Simulation summary

CsMnI3 (P63/mmc); PBEsol+DMFT at 600 K, paramagnetic; largest equal-time local moment along one axis in DMFT 4.85 μ_B; maximum persistent local moment μ_loc (one Cartesian component, paramagnetic DMFT) 4.8 μ_B; paramagnetic DFT+DMFT gap 3.6 eV
monoclinic Ca₂CoTeO₆ (P2₁/c, No. 14); PBEsol+DMFT at 600 K, paramagnetic; largest equal-time local moment along one axis in DMFT 2.88 μ_B; maximum persistent local moment μ_loc (one Cartesian component, paramagnetic DMFT) 2.9 μ_B; paramagnetic DFT+DMFT gap 2.2 eV
cubic ZnMnFe₄O₈ (F4̄3m, No. 216); PBEsol+DMFT at 600 K, paramagnetic; largest equal-time local moment along one axis in DMFT 4.79 μ_B; maximum persistent local moment μ_loc (one Cartesian component, paramagnetic DMFT) 4.8 μ_B; paramagnetic DFT+DMFT gap 4.4 eV
CsFeMo2O8 (P-3m1); PBEsol+DMFT at 600 K, paramagnetic; largest equal-time local moment along one axis in DMFT 4.69 μ_B; maximum persistent local moment μ_loc (one Cartesian component, paramagnetic DMFT) 4.7 μ_B; paramagnetic DFT+DMFT gap 3.2 eV
hexagonal thallium cobalt trichloride (P6₃/mmc, No. 194); PBEsol+DMFT at 600 K, paramagnetic; largest equal-time local moment along one axis in DMFT 2.89 μ_B; maximum persistent local moment μ_loc (one Cartesian component, paramagnetic DMFT) 2.9 μ_B; paramagnetic DFT+DMFT gap 3.6 eV
hexagonal FeInO₃ (P6₃/mmc, No. 194); PBEsol+DMFT at 600 K, paramagnetic; largest equal-time local moment along one axis in DMFT 4.71 μ_B; maximum persistent local moment μ_loc (one Cartesian component, paramagnetic DMFT) 4.7 μ_B; paramagnetic DFT+DMFT gap 2.8 eV
Cd3Mn2O5 (C2/m); PBEsol+DMFT at 600 K, paramagnetic; largest equal-time local moment along one axis in DMFT 4.87 μ_B; maximum persistent local moment μ_loc (one Cartesian component, paramagnetic DMFT) 4.9 μ_B; paramagnetic DFT+DMFT gap 1.2 eV
tetragonal Na₆PdI₈ (I4/mmm, No. 139); PBEsol+DMFT at 600 K, paramagnetic; largest equal-time local moment along one axis in DMFT 0.74 μ_B; maximum persistent local moment μ_loc (one Cartesian component, paramagnetic DMFT) 0.0 μ_B; paramagnetic DFT+DMFT gap 1.2 eV
CdMnBr4 (R-3m); PBEsol+DMFT at 600 K, paramagnetic; largest equal-time local moment along one axis in DMFT 4.88 μ_B; maximum persistent local moment μ_loc (one Cartesian component, paramagnetic DMFT) 4.9 μ_B; paramagnetic DFT+DMFT gap 2.9 eV
MnTiO3 (Pnma); PBEsol+DMFT at 600 K, paramagnetic; largest equal-time local moment along one axis in DMFT 4.86 μ_B; maximum persistent local moment μ_loc (one Cartesian component, paramagnetic DMFT) 4.8 μ_B
tetragonal strontium copper borate (I4̄2m, No. 121); PBEsol+DMFT at 600 K, paramagnetic; largest equal-time local moment along one axis in DMFT 0.93 μ_B; maximum persistent local moment μ_loc (one Cartesian component, paramagnetic DMFT) 0.8 μ_B
BaDy2NiO5 (Immm); PBEsol+DMFT at 600 K, paramagnetic (remark: 4f moments left out; 4f levels left out); largest equal-time local moment along one axis in DMFT 1.90 μ_B; maximum persistent local moment μ_loc (one Cartesian component, paramagnetic DMFT) 1.8 μ_B; paramagnetic DFT+DMFT gap 2.6 eV
CaFe3O5 (Cmcm); PBEsol+DMFT at 600 K, paramagnetic; largest equal-time local moment along one axis in DMFT 4.76 μ_B; maximum persistent local moment μ_loc (one Cartesian component, paramagnetic DMFT) 4.7 μ_B; paramagnetic DFT+DMFT gap 3.8 eV
monoclinic SrLa₃ZnNiO₈ (Cm, No. 8), double counting: following, kelvin: 600; PBEsol+DMFT at 600 K, paramagnetic; largest equal-time local moment along one axis in DMFT 1.36 μ_B
monoclinic Na₃Ni₂AlO₆ (C2, No. 5); PBEsol+DMFT at 600 K, paramagnetic; largest equal-time local moment along one axis in DMFT 1.88 μ_B; maximum persistent local moment μ_loc (one Cartesian component, paramagnetic DMFT) 1.8 μ_B; paramagnetic DFT+DMFT gap 1.3 eV
spinel zinc chromite; PBEsol+DMFT at 600 K, paramagnetic; largest equal-time local moment along one axis in DMFT 3.05 μ_B; maximum persistent local moment μ_loc (one Cartesian component, paramagnetic DMFT) 2.9 μ_B; paramagnetic DFT+DMFT gap 3.0 eV
rhombohedral Bi₃Mn₂Sb₃O₁₄ (R3̄m, No. 166); PBEsol+DMFT at 600 K, paramagnetic; largest equal-time local moment along one axis in DMFT 4.87 μ_B; maximum persistent local moment μ_loc (one Cartesian component, paramagnetic DMFT) 4.9 μ_B; paramagnetic DFT+DMFT gap 2.6 eV
orthorhombic potassium manganese trichloride (Pnma, No. 62); PBEsol+DMFT at 600 K, paramagnetic; largest equal-time local moment along one axis in DMFT 4.87 μ_B; maximum persistent local moment μ_loc (one Cartesian component, paramagnetic DMFT) 4.9 μ_B; paramagnetic DFT+DMFT gap 4.6 eV
monoclinic K₃FeO₃ (C2/m, No. 12); PBEsol+DMFT at 600 K, paramagnetic; largest equal-time local moment along one axis in DMFT 4.66 μ_B; maximum persistent local moment μ_loc (one Cartesian component, paramagnetic DMFT) 4.6 μ_B; paramagnetic DFT+DMFT gap 3.4 eV
monoclinic Ca₂MnSbO₆ (P2₁/m, No. 11); PBEsol+DMFT at 600 K, paramagnetic; largest equal-time local moment along one axis in DMFT 3.99 μ_B; maximum persistent local moment μ_loc (one Cartesian component, paramagnetic DMFT) 3.9 μ_B; paramagnetic DFT+DMFT gap 1.5 eV
TiMoBr2Cl4 (C2/m); PBEsol+DMFT at 600 K, paramagnetic; largest equal-time local moment along one axis in DMFT 3.03 μ_B; maximum persistent local moment μ_loc (one Cartesian component, paramagnetic DMFT) 2.8 μ_B; paramagnetic DFT+DMFT gap 0.9 eV
orthorhombic Cr₃BO₆ (Pnma, No. 62); PBEsol+DMFT at 600 K, paramagnetic; largest equal-time local moment along one axis in DMFT 3.06 μ_B; maximum persistent local moment μ_loc (one Cartesian component, paramagnetic DMFT) 2.9 μ_B; paramagnetic DFT+DMFT gap 2.4 eV
orthorhombic erbium orthochromite (Pnma, No. 62); PBEsol+DMFT at 600 K, paramagnetic (remark: 4f moments left out; 4f levels left out); largest equal-time local moment along one axis in DMFT 3.03 μ_B; maximum persistent local moment μ_loc (one Cartesian component, paramagnetic DMFT) 2.9 μ_B; paramagnetic DFT+DMFT gap 2.5 eV; vs measured: band gap = 3.28 eV (powder, UV-Vis diffuse reflectance)
triclinic LiMnTiBr₆ (P1̄, No. 2); PBEsol+DMFT at 600 K, paramagnetic; largest equal-time local moment along one axis in DMFT 4.86 μ_B; maximum persistent local moment μ_loc (one Cartesian component, paramagnetic DMFT) 4.8 μ_B; paramagnetic DFT+DMFT gap 0.7 eV
BaCoTeO6 (P6322); PBEsol+DMFT at 600 K, paramagnetic; largest equal-time local moment along one axis in DMFT 1.54 μ_B; maximum persistent local moment μ_loc (one Cartesian component, paramagnetic DMFT) 1.0 μ_B
tetragonal Ca₂FeO₃Cl (P4/nmm, No. 129); PBEsol+DMFT at 600 K, paramagnetic; largest equal-time local moment along one axis in DMFT 4.66 μ_B; maximum persistent local moment μ_loc (one Cartesian component, paramagnetic DMFT) 4.6 μ_B; paramagnetic DFT+DMFT gap 2.4 eV; vs measured: optical gap = 2.19 eV (from a direct-gap Tauc fit, at an unstated temperature, by optical absorption)
tetragonal lithium manganese dioxide; PBEsol+DMFT at 600 K, paramagnetic; largest equal-time local moment along one axis in DMFT 3.96 μ_B; maximum persistent local moment μ_loc (one Cartesian component, paramagnetic DMFT) 3.9 μ_B; paramagnetic DFT+DMFT gap 2.3 eV
Li3Cr3SiO8 (P2/m); PBEsol+DMFT at 600 K, paramagnetic; largest equal-time local moment along one axis in DMFT 3.06 μ_B; maximum persistent local moment μ_loc (one Cartesian component, paramagnetic DMFT) 2.9 μ_B; paramagnetic DFT+DMFT gap 2.8 eV
wurtzite manganous oxide; PBEsol+DMFT at 600 K, paramagnetic; largest equal-time local moment along one axis in DMFT 4.83 μ_B; maximum persistent local moment μ_loc (one Cartesian component, paramagnetic DMFT) 4.8 μ_B; paramagnetic DFT+DMFT gap 2.3 eV; vs measured: MnO (Fm-3m): band gap = 3.7 eV
orthorhombic manganese(III) oxide hydroxide (Pnma, No. 62); PBEsol+DMFT at 600 K, paramagnetic; largest equal-time local moment along one axis in DMFT 3.99 μ_B; maximum persistent local moment μ_loc (one Cartesian component, paramagnetic DMFT) 3.9 μ_B; paramagnetic DFT+DMFT gap 2.0 eV
triclinic MnAlO₃ (P1̄, No. 2); PBEsol+DMFT at 600 K, paramagnetic; largest equal-time local moment along one axis in DMFT 3.98 μ_B; maximum persistent local moment μ_loc (one Cartesian component, paramagnetic DMFT) 3.9 μ_B; paramagnetic DFT+DMFT gap 2.4 eV
tetragonal La₂Fe₂O₃S₂ (I4/mmm, No. 139); PBEsol+DMFT at 600 K, paramagnetic; largest equal-time local moment along one axis in DMFT 3.82 μ_B; maximum persistent local moment μ_loc (one Cartesian component, paramagnetic DMFT) 3.8 μ_B; paramagnetic DFT+DMFT gap 2.2 eV